Computed values

Q: What does DFT-r2SCAN give for VGa (space group Cmcm) (on the lattice of TaGa)?
A: The mean NN distance is 2.525 angstrom and the ⟨d⟩ from the V site to its 11 NNs is 2.880 angstrom.

Q: What does DFT-PBEsol give for thortveitite-type Sc<sub>2</sub>Ge<sub>2</sub>O<sub>7</sub> (-3% biaxial strain in the (100) plane)?
A: The volume is 12.0 Å³/atom.

Task: estimate the DFT-r2SCAN result for sodium magnesium iodide (Na<sub>2</sub>MgI<sub>4</sub>) (space group I4/mmm, No. 139).
Answer: lowest zone-center optical phonon frequency (negative if imaginary) -62.49 1/cm, average high-frequency dielectric constant 3.277, static refractive index n(0) averaged over directions 1.810 and birefringence Δn (n<sub>e</sub> − n<sub>o</sub>) -0.023

Q: What does PET-OMAD-S (machine-learned potential) give for silver tantalum oxide (AgTaO<sub>3</sub>) (space group C2/m, No. 12) (-1.6% biaxial strain in the (010) plane)?
A: The volume is 14.1 Å³/atom.
In experiments on unstrained AgTaO3 (R3c), the volume is 12.10 Å³/atom (diffraction).

Task: estimate the DFT-HSE06 result for ZnBa<sub>2</sub>SeO<sub>6</sub> (space group Fm-3m, No. 225) (remark: doubtful).
Answer: hole effective mass (harmonic mean over directions) 1.421 mₑ

Task: estimate the optB88-vdW result for barium gallium silicide (BaGaSi) (space group P-6m2, No. 187).
Answer: near-Fermi-level density of states (DOS, window half-width ≈ 0.2 eV) 0.489 states/eV per atom and mean magnitude of the group velocity on the Fermi surface 4.770 10⁵ m/s

Task: estimate the DFT-PBEsol result for DyCoSi (space group P4/nmm).
Answer: near-Fermi-level density of states (DOS, window half-width ≈ 0.2 eV) 2.209 states/eV per atom, spin polarization P close to the Fermi level -72.20 % and largest on-site spin moment 4.727 μB

Q: What does DFT-r2SCAN give for CaTlCsBrI<sub>3</sub> (space group Imm2, No. 44) (remark: doubtful)?
A: The hole effective mass (harmonic mean over directions) is 2.865 mₑ.

Q: What does PET-MAD-S 1.6 (machine-learned potential) give for barium tin sulfide (Ba<sub>6</sub>SnS<sub>8</sub>) (space group Fm-3m, No. 225)?
A: The bulk modulus B is 42 GPa.

Q: What does DFT-PBEsol give for Ca<sub>2</sub>BaI<sub>4</sub>Br<sub>2</sub> (space group C2, No. 5)?
A: The average high-frequency dielectric constant is 3.594 and the static refractive index n(0) averaged over directions is 1.896.

Task: estimate the RS-DDH result for H (space group Pa-3, No. 205) (at 1 GPa).
Answer: theoretical minimum direct band gap 14.88 eV
When H2 (P63/mmc) at ambient pressure is measured, the band gap is 14.5 eV (vacuum-ultraviolet absorption).

Task: estimate the PET-OMAD-S (machine-learned potential) result for ordered MgSe<sub>0.4</sub>Te<sub>0.6</sub> (space group I-4m2, No. 119).
Answer: elastic tensor component C<sub>44</sub> 16.76 GPa, Poisson's ratio (Voigt–Reuss–Hill average) 0.362, polycrystalline P-wave velocity 3.864 km s⁻¹, aggregate shear-wave velocity V<sub>S</sub> 1.798 km s⁻¹ and θ<sub>D</sub> from elastic constants 193.4 K